Simulation summary

[GW (G₀W₀@PBE)] LiAlO2 (lithium aluminum oxide) in R-3m: calculated smallest direct gap = 6.061 eV
[AM05] La2CoHfO6 in P4/mmm: density of states within about 0.2 eV of the Fermi level = 0.176 states/eV per atom, spin polarisation near the Fermi level = -20.45 %, largest spin moment on one atom = 0.430 μB
[non-SCC DFTB (tight binding)] 3C-CSi in F-43m, +3% biaxial strain in the (001) plane: volume = 11 Å³/atom; vs expt.: unstrained CSi (F-43m): volume 10.35 Å³/atom (diffraction)
[r²SCAN+SOC] Nb-Mo-Pt compound NbMoPt2 in Pmm2: density of states within about 0.2 eV of the Fermi level = 0.489 states/eV per atom, mean Fermi velocity = 5.260 10⁵ m/s
[DFT (LDA)] GeSe, 2D form: calculated band gap = 0.8 eV
[DFT (LDA)] InGaS3 (indium gallium sulfide) in R32: shear modulus (Hill average) = 29.36 GPa, Young's modulus (Hill average) = 79.59 GPa, elastic constant C11 = 146.7 GPa, elastic constant C12 = 83.99 GPa, elastic constant C13 = 57.69 GPa
[DFT-PBEsol] SnSi7C8 in Pm, +1.5% shear strain between [010] and [100]: mean distance to the nearest neighbour = 1.892 Å, shortest distance from Si to its first shell of neighbours = 1.822 Å, longest distance from Si to its first shell of neighbours = 1.964 Å
[DFT-PBEsol] HgMg2STe3Zn in Pmm2, -1% biaxial strain in the (001) plane: mean electron mass = 0.11 m_e
[SevenNet-0 (machine-learned potential)] Zr-Ni-Sn compound ZrNiSn in P-62m: elastic constant C44 = 30.49 GPa, Poisson's ratio (Hill average) = 0.407, longitudinal speed of sound in a polycrystal = 4.368 km/s, transverse speed of sound in a polycrystal = 1.726 km/s, elastic Debye temperature = 221.9 K; vs expt.: ZrNiSn (F-43m): Debye temperature 398 K (from elastic constants, speeds of sound); ZrNiSn (half-Heusler, F-43m): Poisson's ratio 0.249 (polycrystal, RUS)
[DFT-PBE] O2Se2VY in P-4m2, at 1.5 GPa: volume = 19 Å³/atom
[DFT (LDA)] Mo2S3Se5W2 in P3m1, at 4 GPa: volume = 18 Å³/atom
[PBE0@PBE] In2SeS in P-6m2: calculated smallest direct gap = 1.850 eV